First-principles data

NbCo₆Ti₅ [Cmmm, orthorhombic] / PBEsol / net magnetic moment μ 0.42 μB/atom
Li₂MnSnSe₄ [I4̄, tetragonal] / PBEsol / net magnetic moment μ 0.00 μB/atom
BaOsF₆ [R3̄m, rhombohedral] / HSE06 / net magnetic moment μ 0.25 μB/atom
LaCrC2 [Amm2], at 2 GPa / PBEsol / net magnetic moment μ 0.30 μB/atom
SrV₁₀O₁₅ [Cmce, orthorhombic], +3% axial strain along [010] at fixed cross-section / r²SCAN / net magnetic moment μ 0.54 μB/atom
ZrMnPt₂ [Pmmm, orthorhombic], +1% equibiaxial strain in (001) / PBEsol (remark: not the ground state) / net magnetic moment μ 0.00 μB/atom
Mo₂Co₅Rh [Amm2, orthorhombic], +3% equibiaxial strain in (010) / HSE03 / net magnetic moment μ 1.00 μB/atom
Cs₂MoBr₅I [I4mm, tetragonal] / mBEEF / net magnetic moment μ 0.22 μB/atom
CsUAuTe₃ [Cmcm, orthorhombic], +1.2% equibiaxial strain in (010) / HSEsol / net magnetic moment μ 0.33 μB/atom
TiCr2Ag9 [P4/mmm] / AM05 / net magnetic moment μ 0.92 μB/atom
Ca₂CrO₃I [P4/nmm, tetragonal] / HSE12 / net magnetic moment μ 0.43 μB/atom
MgMn2HgSTe3 [Pm] / PBEsol (remark: not the ground state) / net magnetic moment μ 1.23 μB/atom
Cu₃Co₄Ni₅ [Pmm2, orthorhombic], external pressure of 15 GPa / r²SCAN / net magnetic moment μ 0.86 μB/atom
RhNi₄ [I4/mmm, tetragonal], +2% (001) biaxial strain, out-of-plane dimension fixed / r²SCAN / net magnetic moment μ 0.81 μB/atom
NiZr₄N₅ [I4/m, tetragonal] / r²SCAN / net magnetic moment μ 0.16 μB/atom
Co₂Ni₂GeSi [P4mm, tetragonal], lattice fixed to that of Pt₂Ni₂GeSi / PBEsol+SOC / net magnetic moment μ 0.24 μB/atom
Fe₂MnPdNi₄ [P4/mmm, tetragonal] / LDA / net magnetic moment μ 1.10 μB/atom
GdSc₂ZnN [P4/mmm, tetragonal], external pressure of 2.5 GPa / PBEsol+SOC / net magnetic moment μ 1.47 μB/atom
CoAg4Cu3 [P3m1], +1.5% biaxial strain in the (10-10) plane, other dimensions held / LDA / net magnetic moment μ 0.22 μB/atom
MnH₂ (manganese dihydride) [Pbcn, orthorhombic], lattice fixed to that of MgH₂ / HSE06 / net magnetic moment μ 1.66 μB/atom
Mn2Ga5 [P4/mbm], -4.5% biaxial strain in the (001) plane / PBEsol / net magnetic moment μ 0.54 μB/atom; vs lab value: unstrained Mn2Ga5 (P4/mbm): saturation moment per atom = 0.3871 μB (magnetisation measurement)
MnFe₅CoGe [Pm, monoclinic] / r²SCAN / net magnetic moment μ 2.23 μB/atom
CrPt₅P [P4/mmm, tetragonal], collinear up-up-down state / PBEsol / net magnetic moment μ 0.15 μB/atom
MnPd [P4/mmm, tetragonal], external pressure of 6 GPa / PBEsol+SOC (remark: not the ground state) / net magnetic moment μ 2.14 μB/atom